Crystal	Symmetry	Case	measured	Theory	Result
rhombohedral RbBiF6	R-3	-	a = 7.712 Å (powder X-ray diffraction)	HSE06 hybrid DFT	cell parameter a 7.922 Å; length of lattice vector c 8.103 Å
CoSb2-type IrN2	-	Y substitutional on Ir (Y_Ir), substitution level 1/12	-	r2SCAN meta-GGA	cell parameter a 4.877 Å; unit cell dimension b 4.947 Å; length of lattice vector c 4.905 Å; average bond length at the dopant site (6 nearest neighbors) 2.280 Å; relative change in volume per atom 3.028 %
trigonal FeCo2	P-3m1	Ru substitutional on Fe (Ru_Fe), substitution level 1/12	-	r2SCAN meta-GGA	cell parameter a 4.002 Å; length of lattice vector c 4.905 Å; average bond length at the dopant site (8 nearest neighbors) 2.496 Å; relative change in volume per atom 0.769 %
orthorhombic Ca2Al2O5	Ima2	Pd substitutional on Ca (Pd_Ca), 12.5% Pd substitution	-	HSE06 hybrid DFT	cell parameter a 14.30 Å; unit cell dimension b 5.410 Å; length of lattice vector c 5.239 Å; average bond length at the dopant site (7 nearest neighbors) 2.393 Å; relative change in volume per atom -0.223 %
Zn3Se2Te	I-4m2	As substituting for Se, 1 in 10	-	r2SCAN meta-GGA	cell parameter a 4.119 Å; length of lattice vector c 17.36 Å; average bond length at the dopant site (4 nearest neighbors) 2.402 Å; relative change in volume per atom -0.243 %
LiCa3SbO6	R-3c	-	-	r2SCAN meta-GGA	cell parameter a 9.387 Å; length of lattice vector c 10.82 Å
Ra2AuInO4	P4/mmm	-	-	r2SCAN meta-GGA	cell parameter a 4.225 Å; length of lattice vector c 8.583 Å
La2Rh3Ni	R-3m	-	-	r2SCAN meta-GGA	cell parameter a 5.474 Å; length of lattice vector c 12.50 Å
orthorhombic BaCu3O4	Cmmm	Y substitutional on Ba (Y_Ba), substitution level 1/4	-	r2SCAN meta-GGA	cell parameter a 5.473 Å; unit cell dimension b 10.96 Å; length of lattice vector c 3.733 Å; average bond length at the dopant site (8 nearest neighbors) 2.469 Å; relative change in volume per atom -6.286 %
monoclinic Sc4GeCBi	P21/m	Au substitutional on Bi (Au_Bi), substitution level 1/4	-	r2SCAN meta-GGA	cell parameter a 6.221 Å; unit cell dimension b 6.229 Å; length of lattice vector c 7.902 Å; average bond length at the dopant site (9 nearest neighbors) 2.919 Å; relative change in volume per atom -1.435 %
monoclinic Se2S	C2	I substitutional on S (I_S), substitution level 1/18	-	r2SCAN+D3(BJ)	cell parameter a 7.293 Å; unit cell dimension b 4.608 Å; length of lattice vector c 4.814 Å; average bond length at the dopant site (2 nearest neighbors) 2.871 Å; relative change in volume per atom 1.913 %
orthorhombic Y4Sc3InN8	Imm2	Hf substitutional on Y (Hf_Y) (site 4 of 4), substitution level 1/8	-	r2SCAN meta-GGA	cell parameter a 4.713 Å; unit cell dimension b 4.713 Å; length of lattice vector c 18.78 Å; average bond length at the dopant site (6 nearest neighbors) 2.269 Å; relative change in volume per atom -1.788 %
tetragonal Ba2MgAg3Sn4	P-4m2	-	-	r2SCAN meta-GGA	cell parameter a 4.772 Å; length of lattice vector c 12.02 Å
tetragonal Sc4AsS4	I4/m	Ga substitutional on As (Ga_As), substitution level 1/4	-	r2SCAN meta-GGA	cell parameter a 8.375 Å; length of lattice vector c 5.197 Å; average bond length at the dopant site (4 nearest neighbors) 2.730 Å; relative change in volume per atom 0.053 %
RuRh3Al4	Pmmm	-	-	r2SCAN meta-GGA	cell parameter a 2.986 Å; unit cell dimension b 4.200 Å; length of lattice vector c 8.406 Å
tetragonal MgIn9Ga2	P4/mmm	-	-	DFT (PBEsol)	cell parameter a 4.368 Å; length of lattice vector c 15.05 Å
hexagonal LaPt6Ga4	P-6m2	Hg substitutional on Ga (Hg_Ga) (9-fold site), substitution level 1/12	-	r2SCAN meta-GGA	cell parameter a 7.368 Å; length of lattice vector c 3.996 Å; average bond length at the dopant site (9 nearest neighbors) 2.757 Å; relative change in volume per atom 1.973 %
LaMn7O12	Im-3	-	-	r2SCAN meta-GGA	cell parameter a 7.457 Å
Co3CdN	Pm-3m	O substituting for N, 25% O	-	DFT (PBEsol)	cell parameter a 3.796 Å; average bond length at the dopant site (6 nearest neighbors) 1.939 Å; relative change in volume per atom 0.948 %
CuPS3	C2/m	-	-	HSE06 hybrid DFT	cell parameter a 10.56 Å; unit cell dimension b 6.596 Å; length of lattice vector c 7.824 Å; density 2.848 g/cm³; mean nearest-neighbour distance 2.093 Å; conventional unit-cell parameter β 125.3 degrees
cubic Ta3Pd	Pm-3n	Au substitutional on Pd (Au_Pd), substitution level 1/8	-	r2SCAN meta-GGA	cell parameter a 5.170 Å; average bond length at the dopant site (12 nearest neighbors) 2.907 Å; relative change in volume per atom 0.331 %
orthorhombic YPt2Si	Pnma	Al substitutional on Si (Al_Si), substitution level 1/8	-	r2SCAN meta-GGA	cell parameter a 7.312 Å; unit cell dimension b 6.939 Å; length of lattice vector c 5.530 Å; average bond length at the dopant site (9 nearest neighbors) 2.713 Å; relative change in volume per atom 0.548 %
tetragonal Ba2Mg3In4Al	P-4m2	Pb substitutional on In (Pb_In) (site 3 of 3), substitution level 1/16	-	r2SCAN meta-GGA	cell parameter a 4.800 Å; length of lattice vector c 12.47 Å; average bond length at the dopant site (5 nearest neighbors) 2.952 Å; relative change in volume per atom 0.118 %
tetragonal HfPd5Al	P4/mmm	Cd substitutional on Pd (Cd_Pd) (12-fold site), substitution level 1/20	-	r2SCAN meta-GGA	cell parameter a 4.055 Å; length of lattice vector c 6.844 Å; average bond length at the dopant site (12 nearest neighbors) 2.855 Å; relative change in volume per atom 1.185 %
tetragonal Al3N2As	I-4m2	(001) biaxial strain ε∥ = -0.75%, ordered-cell indexing	-	DFT (PBEsol)	cell parameter a 3.395 Å; length of lattice vector c 14.24 Å
body-centered cubic Sr	-	-	a = 4.84 Å (BCC, above 557 C), density = 2.52 g/cm³ (γ, bcc, high-temperature phase, actual measurement temperature unclear)	r2SCAN meta-GGA	cell parameter a 4.812 Å; density 2.612 g/cm³; mean nearest-neighbour distance 4.167 Å; shortest interatomic distance 4.167 Å
orthorhombic Na2Pd3O4	Immm	Ga substitutional on Pd (Ga_Pd) (site 2 of 2), substitution level 1/12	-	DFT (PBEsol)	cell parameter a 3.042 Å; unit cell dimension b 5.470 Å; length of lattice vector c 13.15 Å; average bond length at the dopant site (4 nearest neighbors) 1.973 Å; relative change in volume per atom 0.175 %
β-Ti3Au	-	Mo substitutional on Au (Mo_Au), 12.5% Mo substitution	-	r2SCAN meta-GGA	cell parameter a 5.087 Å; average bond length at the dopant site (12 nearest neighbors) 2.814 Å; relative change in volume per atom 0.107 %
CsCl-type VRu	-	Si substitutional on vanadium (Si_V), substitution level 1/16	-	r2SCAN meta-GGA	cell parameter a 2.981 Å; average bond length at the dopant site (8 nearest neighbors) 2.498 Å; relative change in volume per atom -0.500 %
monoclinic Sn3Ge3Si	Cm	-	-	r2SCAN meta-GGA	cell parameter a 7.378 Å; unit cell dimension b 4.260 Å; length of lattice vector c 24.59 Å
Sn3PtS4Se4	Pm	-	-	r2SCAN+D3(BJ)	cell parameter a 6.415 Å; unit cell dimension b 3.715 Å; length of lattice vector c 11.95 Å
SrCu2O3	Cmmm	Ru substituting for Cu, 1 in 12	-	r2SCAN meta-GGA	cell parameter a 3.964 Å; unit cell dimension b 11.55 Å; length of lattice vector c 3.507 Å; average bond length at the dopant site (4 nearest neighbors) 1.945 Å; relative change in volume per atom 1.440 %